Simulation summary

| Formula | Symmetry | System | measured | Method | Remark | Result |
|---|---|---|---|---|---|---|
| Ba2VRuO6 | P4/mmm | - | - | LDA | doubtful: it includes the strain energy of another functional's geometry | heat of formation -2.6 eV per atom |
| VFe | No. 221 | - | bulk modulus = 176 GPa (ultrasonic pulse-echo) | PBEsol | - | bulk elastic modulus 229 GPa |
| PbSi₂N₄ | No. 122 | - | - | r²SCAN0 | - | calculated lowest direct bandgap 3.185 eV |
| BaSnZr₂O₆ | No. 121 | - | - | MACE-MPA-0 (machine-learned potential) | without LO-TO splitting | top zone-centre optical mode 744 1/cm |
| wurtzite GaSb | No. 186 | biaxially strained by -0.5% in the (0001) plane | - | PET-OMAD-S+D3(BJ) (machine-learned potential) | - | frequency of the lowest Γ-point optical mode (negative values denote imaginary frequencies) 36.17 1/cm |
| α-quartz SiO₂ | - | biaxially strained by -1% in the (0001) plane | - | non-SCC DFTB (tight binding) | - | elastic strain energy 0.603 meV per atom; average in-plane stress (tensile positive) -0.787 GPa |
| ordered In₀.₄Al₀.₆Sb₀.₂As₀.₈ | No. 8 | - | - | PBE | - | heat of formation -0.3 eV per atom |
| NaFeTi₂O₆ | No. 99 | - | - | r2SCAN | - | highest spin magnetic moment among all atomic sites 4.010 Bohr magnetons |
| Nb₂VN₃ | No. 8 | ε_[001] = +3%, uniaxial | - | PBE | - | longest V bond length in the first coordination shell 2.240 Å; mean strain normal to the load axis -0.662 % |
| Li₅BiO | No. 216 | - | - | GW (G0W0@PBE) | - | calculated lowest direct bandgap 0.595 eV |
| ordered CdSe₀.₇₅Te₀.₂₅ | No. 8 | sheared by +3.38% between the [010] and [100] axes | - | vdW-DF-cx | doubtful: the gap is so narrow that the bands may be inverted | directional harmonic mean hole mass ⟨1/mh*⟩⁻¹ 0.103 m_0 |
| Ga₂NP | No. 156 | - | - | PBE | - | average DOS within approximately ±0.2 eV of the Fermi level 0.083 states/eV per atom; isotropic shear modulus μ (Hill approximation) 54.12 GPa; polycrystalline Young's modulus (Hill) 137.7 GPa; elastic stiffness c11 164.5 GPa; elastic stiffness c12 72.27 GPa; elastic stiffness c13 50.74 GPa |
| Pb₅HfV₄O₁₅ | No. 25 | - | - | PBE+U | - | magnetic moment 0.0 μB per atom |
| InAlAsSb | R3m | on the lattice of GaAlAsSb | - | PBEsol | doubtful | average DOS within approximately ±0.2 eV of the Fermi level 0.050 states/eV per atom |
| GaAlAsSb | P3m1 | at 0.5 GPa | - | CHGNet 0.3.0 (machine-learned potential) | - | frequency of the lowest Γ-point optical mode (negative values denote imaginary frequencies) 38.49 1/cm |
| NaCrTe₂ | No. 166 | - | - | SevenNet-0 (machine-learned potential) | without LO-TO splitting | top zone-centre optical mode 207 1/cm |